At the optPBE-vdW level, Na₂RuBr₆ (space group R3̄, rhombohedral) (in the Ag₂RuBr₆ lattice) shows a net moment of 0.2 μB per atom.
At the DFT-PBEsol level, titanite-type CaGe₂O₅ (space group C2/c, monoclinic) (at 12 GPa) shows a hole mass (harmonic mean over directions) of 2.629 m_e and a median energy of the optical transitions of 10.13 eV.
At the r2SCAN+D4 level, Au2CdSiSe4 (space group Pmn21) shows an onset of strong absorption (10 per μm) of 2.529 eV, a reflectance at 589 nm of 28.04 %, a refractive index at 589 nm of 3.242, an extinction coefficient at 589 nm of 0.162, a refractive index at 193 nm of 1.878 and an extinction coefficient at 193 nm of 1.845.
According to WC, TaW₄ (space group I4/m, tetragonal) has a density of states within about 0.2 eV of the Fermi level of 0.376 states/eV per atom.
At the revTPSS level, RuIn₃ (space group P4₂/mnm, tetragonal) (+1% axial strain in the [100] direction) (remark: doubtful: the gap is so narrow that the bands may be crossed or inverted) shows a calculated band gap of 0.1 eV.
At the r2SCAN+D4 level, BNH2 (space group P43212) (at 1 GPa) shows a hole mass (harmonic mean over directions) of 5.586 m_e.
According to GLLB-SC, corundum-type indium oxide (applied [0001]–[11̄00] shear of +2.25%) has a calculated smallest direct gap of 2.990 eV. Experiment gives unstrained In2O3 (Ia-3) a band gap of 2.89 eV.
At the PBEsol+SOC level, K2TaAlO6 (space group P4/mmm) (P4/mmm order with 33% unlike pairs) (remark: doubtful) shows a density of states within about 0.4 eV of the Fermi level of 0.630 states/eV per atom.
According to DFT-r2SCAN, HfIr5In4 (space group P4/mmm) has a volume of 17 Å³ per atom.
At the PET-OMat-S+D3(BJ) (machine-learned potential) level, TaNb₃As₂P₂ (space group Cm, monoclinic) (biaxially strained by +2.25% in the (001) plane, cell otherwise fixed) shows an energy relative to the unstrained cell of 21.04 meV/atom and a mean in-plane stress, positive in tension of 8.633 GPa.
At the DFT-PBEsol level, BaCu2Ga2 (space group P4/nmm) shows a density of 6.805 g/cm³, a mean distance to the nearest neighbour of 2.676 Å, a lattice constant a of 4.373 Å, a lattice constant c of 10.31 Å and a mean distance from the Ba site to its 16 nearest neighbours of 3.378 Å.
At the DFT-PBEsol level, NbRh₂ (space group I4/mmm, tetragonal) shows a density of states within about 0.2 eV of the Fermi level of 1.062 states/eV per atom, a mean Fermi velocity of 4.507 10⁵ m/s, a shear modulus (Hill average) of 92.27 GPa, a Young's modulus (Hill average) of 246.3 GPa, an elastic constant C11 of 408.9 GPa and an elastic constant C12 of 128.0 GPa.
At the DFT-r2SCAN level, FeZnGe2O6 (space group R3) shows an energy of formation of -1.7 eV per atom.
According to DFT-r2SCAN, FeCo₃Ni₂ (space group Amm2, orthorhombic) has an energy of formation of 0.0 eV per atom.
According to DFT-r2SCAN, PtAuAs₂ (space group P3̄m1, trigonal) has an energy of formation of -0.1 eV per atom.
At the DFT-HSE06 level, NCl (space group P-1) shows a calculated band gap of 4.4 eV.
According to HISS, B2 TiRu (space group Pm-3m) has a calculated band gap of 0.0 eV. Experiment gives it a band gap of 0 eV (B2, a metal, no gap).
According to PET-OMat-S (machine-learned potential), V3WGe8 (space group Immm) has a volume of 15 Å³ per atom.
According to SCAN+rVV10, Pd₃In (space group Pm3̄m, cubic) has a volume of 16 Å³ per atom.
According to Stillinger-Weber (force field), HgZn₄S₃Se₂ (space group Imm2, orthorhombic) (biaxially strained by +2.4% in the (100) plane, cell otherwise fixed) has an energy relative to the unstrained cell of 13.02 meV/atom and a mean in-plane stress, positive in tension of 3.799 GPa.
At the r2SCAN-L level, Cr3Sn (space group Pm-3n) shows a volume of 13 Å³ per atom.
At the HISS level, AuOF (space group C2/m, monoclinic) shows a calculated band gap of 0.0 eV.
At the DFT-PBEsol level, ScHf2Fe9 (space group R-3m) (-4.5% uniaxial strain along [0001], other dimensions held) shows a density of states within about 0.4 eV of the Fermi level of 1.087 states/eV per atom, a spin polarisation near the Fermi level of -10.63 %, a largest spin moment on one atom of 1.663 μB, an energy relative to the unstrained cell of 27.82 meV/atom and a uniaxial stress, positive in tension of -15.56 GPa.
According to PET-OMAD-S+D3(BJ) (machine-learned potential), C10H10Cl2HgN6O2 (space group P-1) (at 4.5 GPa) has a volume of 9 Å³ per atom. As measured, C10H10Cl2HgN6O2 (P-1) at ambient pressure has a volume of 11.54 Å³/atom (298 K, diffraction).
According to DFT-r2SCAN, Zr₄Ti₂BSb₂ (space group Amm2, orthorhombic) (+1% isotropic strain within the (100) plane) has a density of states within about 0.2 eV of the Fermi level of 0.379 states/eV per atom, an energy relative to the unstrained cell of 2.715 meV/atom and a mean in-plane stress, positive in tension of 2.152 GPa.
At the DFT-PBEsol level, tetragonal copper cadmium germanium selenide (-4.5% isotropic strain within the (100) plane) shows a volume of 22 Å³ per atom.
According to DFT-HSE06, La₄PTe₃ (space group I4/mmm, tetragonal) (remark: doubtful: it includes the strain energy of another functional's geometry) has an energy relative to the Cmmm structure of 44.31 meV/atom.
According to DFT-PBEsol, InGaZnO₄ (IGZO) (space group R3m, rhombohedral) (biaxially strained by +3% in the (112̄0) plane, cell otherwise fixed) has a calculated band gap of 0.9 eV. When unstrained InGaZnO4 (R-3m) is measured, the band gap is 3.27 eV (powder, optical gap).
At the HSE06+D3 level, C₆H₆N₂O₄S (space group Cc, monoclinic) (applied [001]–[010] shear of +0.75%) shows a calculated smallest direct gap of 3.921 eV, an energy relative to the unstrained cell of 0.002 meV/atom and a shear stress of 0.029 GPa.
At the rVV10 level, CdTe (space group I4/mmm) shows a density of states within about 0.2 eV of the Fermi level of 0.377 states/eV per atom and a mean Fermi velocity of 5.595 10⁵ m/s.
At the DFT-r2SCAN level, Pb2TiTaO6 (space group P4/mmm) shows an energy of formation of -2.5 eV per atom.
According to PET-OMat-S (machine-learned potential), In₂Ga₃Al₃Sb₈ (space group P3m1, trigonal) has a volume of 32 Å³ per atom.